DFT results

Pd6SeS [C2/m, no. 12], 2 + 2 superlattice by PET-MAD-S 1.6 (machine-learned potential) => formation energy from the elements -0.2 eV/atom
B2 RhAl [Pm-3m] by MS2 (remark: doubtful: it includes the strain energy of another functional's geometry) => formation energy from the elements -1.1 eV/atom; vs observed: formation enthalpy -212.7 kJ/mol (powder, direct synthesis calorimetry)
CaFe2Ni3 [P6/mmm, no. 191] by OFR2 (remark: doubtful: it includes the strain energy of another functional's geometry) => formation energy from the elements 0.0 eV/atom
CoAgPtNiAl4 [Pmm2, no. 25], 2 + 2 superlattice by optB88-vdW (remark: doubtful: it includes the strain energy of another functional's geometry) => formation energy from the elements -0.6 eV/atom
Hf2GaC [R3m] by r2SCAN meta-GGA => formation energy from the elements -0.8 eV/atom
Ba2Au2GaSn [P2_1/c, no. 14], 2 + 2 superlattice by r2SCAN+SOC (remark: doubtful: it includes the strain energy of another functional's geometry) => formation energy from the elements -0.7 eV/atom
CsNaZn2As2 [P4mm] by PET-OMat-S (machine-learned potential) => formation energy from the elements -0.4 eV/atom
CdHgS2 [R3m, no. 160] by DFT-LDA (remark: doubtful: it includes the strain energy of another functional's geometry) => formation energy from the elements -0.5 eV/atom
Eu2HFCl2 [P-4m2, no. 115], 1 + 1 superlattice by r2SCAN meta-GGA => formation energy from the elements -2.6 eV/atom
Ta2GaC [R3m] by RPA@r2SCAN => formation energy from the elements -0.6 eV/atom
RhSbS [P213] by DFT (PBEsol) => formation energy from the elements -0.6 eV/atom
MnCdSe2 [P-6m2, no. 187], 4 + 4 superlattice by MACE-MPA-0 (machine-learned potential) (remark: not the ground state) => formation energy from the elements -0.4 eV/atom
Cu2As2SeS [P21/c], 2 + 2 superlattice by r2SCAN meta-GGA => formation energy from the elements -0.2 eV/atom
Sn3Pb3Se2Te4 [Pm, no. 6] by BEEF-vdW => formation energy from the elements -0.4 eV/atom
Zn3Co [I4/mmm] by DFT (PBEsol) => formation energy from the elements 0.0 eV/atom
Sc2Zr3Ti3P4 [Pmn2_1, no. 31], 2 + 2 superlattice by DFT (PBEsol) => formation energy from the elements -1.1 eV/atom
Sc2AuCd [P4/mmm] by DFT (PBEsol) => formation energy from the elements -0.6 eV/atom
ZrPdCuIn [P4_2/mmc, no. 131] by MACE-MPA-0 (machine-learned potential) => formation energy from the elements -0.5 eV/atom
Sr2Li2BiSbTe6 [P-1, no. 2], 2 + 2 superlattice by PET-OMAD-S (machine-learned potential) => formation energy from the elements -0.8 eV/atom
NbRuCoAl [F-43m, no. 216] by HSE06 hybrid DFT (remark: doubtful: it includes the strain energy of another functional's geometry) => formation energy from the elements -0.7 eV/atom
Na4SiGeO6 [Cm, no. 8], 1 + 1 superlattice by r2SCAN meta-GGA => formation energy from the elements -2.3 eV/atom
Ti3Mn3O [P-31m, no. 162], 2 + 2 superlattice by GAM (remark: doubtful: it includes the strain energy of another functional's geometry) => formation energy from the elements -0.4 eV/atom
PdCuTe4 [P2/m] by SevenNet-0 (machine-learned potential) => formation energy from the elements -0.2 eV/atom
V2Ru2CoNiPt2 [Pmmm, no. 47], 2 + 2 superlattice by MACE-MPA-0 (machine-learned potential) => formation energy from the elements -0.3 eV/atom
Hf3Zr3PtPd [R-3], 2 + 2 superlattice by DFT (PBEsol) => formation energy from the elements -0.4 eV/atom
Ta2VMn [P4/mmm, no. 123] by r2SCAN meta-GGA => formation energy from the elements -0.1 eV/atom
LiSmTeSe [R-3m, no. 166], 2 + 2 superlattice by PET-OMat-S (machine-learned potential) => formation energy from the elements -1.5 eV/atom
KNbO3 [Pm-3m, no. 221] by SevenNet-0 (machine-learned potential) => formation energy from the elements -2.5 eV/atom; vs observed: KNbO3 (orthorhombic perovskite, Amm2): formation enthalpy -1336 kJ/mol (powder, 298 K, oxide melt solution calorimetry with thermochemical cycle)
TaWS4 [R3m, no. 160], 2 + 2 superlattice by optB88-vdW (remark: doubtful: it includes the strain energy of another functional's geometry) => formation energy from the elements -1.1 eV/atom
RbTlF2 [Pmmn, no. 59], 2 + 2 superlattice by DFT-LDA (remark: doubtful: it includes the strain energy of another functional's geometry) => formation energy from the elements -2.4 eV/atom
LaYTa2O8 [Cm], 1 + 1 superlattice by SCAN+rVV10 (remark: doubtful: it includes the strain energy of another functional's geometry) => formation energy from the elements -3.6 eV/atom
BaSrOTe [Pma2, no. 28], 2 + 2 superlattice by r2SCAN meta-GGA => formation energy from the elements -2.5 eV/atom